Compound & Symmetry & System & Functional & Result & experimental value \\
\hline
As$_6$CdSb$_2$Si$_4$Zn$_3$ & No. 1 & - & r²SCAN & calculated smallest direct gap 0.951 eV & - \\
HfLaNO$_2$ & No. 51 & - & HSE & calculated smallest direct gap 2.215 eV & HfLaNO2 (Pnma): band gap = 3.35 eV \\
CuLa$_3$Se$_7$Sn & No. 173 & - & r²SCANh & calculated smallest direct gap 2.291 eV & - \\
Tl2SCl4Br2 & I4/mmm & on the lattice of Cs2SCl4Br2 & HSE & calculated smallest direct gap 3.011 eV; hole mass (harmonic mean over directions) 1.835 m_e & - \\
LaLu$_2$O$_7$Ta & No. 63 & - & HSE & calculated smallest direct gap 5.341 eV; median energy of the optical transitions 10.61 eV & - \\
BrH$_3$Sn & No. 36 & - & HSE06+D3 & calculated smallest direct gap 5.217 eV; hole mass (harmonic mean over directions) 1.303 m_e & - \\
Cd$_3$HgSe$_4$ & No. 38 & - & MS2 & calculated smallest direct gap 0.401 eV & - \\
AlGaS$_2$Se & No. 36 & - & B1WC & calculated smallest direct gap 3.332 eV; median energy of the optical transitions 7.110 eV & - \\
rock-salt CdS & Fm-3m & +1.2% biaxial strain in the (111) plane & HSE & calculated smallest direct gap 2.520 eV; energy relative to the unstrained cell 2.133 meV/atom; mean in-plane stress, positive in tension 1.589 GPa & unstrained CdS (wurtzite, P63mc): band gap = 2.41 eV (direct) \\
kesterite-type Cu$_2$GeTe$_4$Zn & - & at p = 4.5 GPa & HSE & calculated smallest direct gap 0.919 eV & - \\
tetragonal CHN & - & at p = 4 GPa & rVV10 & calculated smallest direct gap 5.613 eV & - \\
N$_4$S$_3$SeSr$_{10}$ & No. 1 & - & HSE & calculated smallest direct gap 1.729 eV; shear modulus (Hill average) 25.50 GPa; Young's modulus (Hill average) 65.48 GPa; Poisson's ratio (Hill average) 0.284; longitudinal speed of sound in a polycrystal 4.584 km/s; transverse speed of sound in a polycrystal 2.518 km/s & - \\
AlCdCuSe$_3$ & No. 8 & fixed CuCdAlS$_3$ cell & HSE & calculated smallest direct gap 1.959 eV & - \\
K$_2$Li$_4$O$_6$U & No. 164 & - & r²SCAN+D3(BJ)-ATM & calculated smallest direct gap 2.486 eV & - \\
Se$_2$Te & No. 5 & - & GLLB-SC & calculated smallest direct gap 1.158 eV & - \\
CSe$_2$ & No. 60 & - & r²SCAN & calculated smallest direct gap 2.552 eV & - \\